First-principles data

crystal; space group; system; functional; remark; result; observed
WMoSr₂O₆; P1̄; -; TPSS; doubtful: it includes the strain energy of another functional's geometry; energy of mixing from SrMoO3 and SrWO3 in the C2/m structure -14.70 meV/atom; -
RbCsSbF₅; Amm2; +0.8% (100) biaxial strain; DFT-PBEsol; -; volume 21 Å³ per atom; -
Pb₂Mn; I4/mcm; [110]–[001] shear strain: +1.5%; DFT-r2SCAN; -; lowest optical phonon at the zone centre (negative if imaginary) 46.45 cm⁻¹; -
InAlSb2; P-4m2; +1.6% biaxial strain in the (001) plane; DFT-HSE06; -; "lattice constant a 4.565 Å; lattice constant c 12.51 Å; density 4.910 g/cm³; mean distance to the nearest neighbour 2.751 Å; shortest distance from Al to its first shell of neighbours 2.707 Å; longest distance from Al to its first shell of neighbours 2.717 Å"; -
SrIn₂O₄ (strontium indate); Pnma; -; M05; -; computed smallest direct gap 4.513 eV; band gap 3.67 eV (orthorhombic, powder, diffuse reflectance)
Ba₂P; I4₁/amd; in the unit cell of Sr₂P; DFT-PBEsol; -; "density of states within about 0.2 eV of the Fermi level 0.682 states/eV per atom; Drude plasma energy (mean over directions) 2.437 eV; Drude plasma energy (in the basal plane) 2.676 eV; Drude plasma energy (along c) 1.867 eV; resistivity times mean free path, ρλ (mean over directions) 32.86 10⁻¹⁶ Ω m²; resistivity times mean free path, ρλ (in the basal plane) 27.52 10⁻¹⁶ Ω m²"; -
ZnGe₂O₅; C2/c; -; optB88-vdW; -; computed band gap 1.9 eV; -
PdMgO₃; P6₃22; -; RPA@r2SCAN; -; energy of formation -1.3 eV per atom; -
MgCN₂ (magnesium cyanamide); P6₃/mmc; -2.4% [11̄00] uniaxial strain; DFT-HSE06; -; mean transverse strain 0.471 %; -
Cs2As2TeSSe4; P1; -; DFT-HSE06; doubtful: it relaxed to a cell whose proportions differ from the given one's by over 8%; "computed smallest direct gap 1.311 eV; hole mass (harmonic mean over directions) 0.904 m_e"; -
Ru₃Ti; P6₃/mmc; -; DFT-HSE06; -; computed band gap 0.0 eV; -
MgCu2GeTe4; I-42m; at 4 GPa; HISS; -; volume 27 Å³ per atom; -
MgHg6Te7; R3m; -; PET-MAD-S 1.6+D3(BJ) (machine-learned potential); -; energy of formation -0.3 eV per atom; -
tetragonal Heusler Rh₂FeSb; -; -; SevenNet-l3i5 (machine-learned potential); -; energy of formation -0.3 eV per atom; -
Ta2Mn; P21/m; -; MS-B86bl; -; density of states within about 0.2 eV of the Fermi level 0.820 states/eV per atom; -
ZrTi₃; P6̄m2; in the unit cell of Sc₃Zr; PBEsol+DMFT; -; "largest lasting moment of a d shell in the paramagnet 0.258 μB; largest instantaneous moment of a d shell 1.722 μB; mass enhancement of the quasiparticles 1.244"; -